Q: What does CHGNet 0.3.0 (machine-learned potential) give for monoclinic Mn13Co2 (C2/m) (pressurized to 5 GPa)?
A: The volume is 10.4 Å³/atom.

Task: estimate the BEEF-vdW result for cubic V7Ir (Im-3m).
Answer: density of states within about 0.2 eV of the Fermi level 1.252 states/eV per atom, shear modulus (Hill average) 51.70 GPa, Young's modulus (Hill average) 143.4 GPa, elastic constant C11 323.7 GPa, elastic constant C12 154.3 GPa and elastic constant C44 36.74 GPa

Q: What does HSE06 give for trigonal BaMn2F6 (P-31m) (UUD spin structure)?
A: The calculated band gap is 4.74 eV.

Q: What does PET-OMAD-S+D3(BJ) (machine-learned potential) give for trigonal MgCd3Zn2S6 (P3m1) (remark: without LO-TO splitting)?
A: The highest zone-center phonon is 403 cm-1.

Task: estimate the r2SCAN+rVV10 result for monoclinic PtTe2 (P2_1/c).
Answer: volume 24.9 Å³/atom
Measurements on PtTe2 (P-3m1) find a volume of 24.43 Å³/atom (diffraction).

Q: What does EAM (force field) give for W3Pt (Pm-3n) (-1% biaxial strain in the (001) plane)?
A: The volume is 16.3 Å³/atom.

Task: estimate the MACE-MPA-0 (machine-learned potential) result for anti-Ruddlesden–Popper Ca4As2O (I4/mmm).
Answer: shear modulus (Hill average) 36.92 GPa, Young's modulus (Hill average) 91.00 GPa, Poisson's ratio (Hill average) 0.232, longitudinal speed of sound in a polycrystal 5.643 km/s, transverse speed of sound in a polycrystal 3.332 km/s and elastic Debye temperature 385.0 K

Q: What does PBEsol give for UCo3 (R-3m)?
A: The volume is 12.7 Å³/atom.

Task: estimate the MS-B86bl result for rhombohedral Lu4Si3GeO14 (R-3m).
Answer: calculated band gap 4.80 eV

Task: estimate the TM result for tetragonal VPd5Te (P4/mmm).
Answer: density of states within about 0.4 eV of the Fermi level 0.767 states/eV per atom and largest spin moment on one atom 1.666 μB

Task: estimate the LDA result for tetragonal Ta2PdSi2 (P4/mbm).
Answer: calculated band gap 0.00 eV

Task: estimate the LAK result for tetragonal In2GaTe2S (P4mm) (pressurized to 4 GPa).
Answer: reflectance at 589 nm 36.61 %, refractive index at 589 nm 2.949, extinction coefficient at 589 nm 1.737, refractive index at 193 nm 1.333 and extinction coefficient at 193 nm 2.283

Task: estimate the BEEF-vdW result for monoclinic Au5In (P2/m).
Answer: volume 19.3 Å³/atom

Task: estimate the PBEsol result for orthorhombic Mn4FeGe (Cmmm) (remark: doubtful).
Answer: volume 11.1 Å³/atom

Task: estimate the MACE-MPA-0 (machine-learned potential) result for triclinic MgCdMn4S2Se4 (P1) (remark: not the ground state).
Answer: bulk modulus 44 GPa

Task: estimate the MACE-MPA-0 (machine-learned potential) result for double perovskite Ba2CdReO6.
Answer: volume 15.3 Å³/atom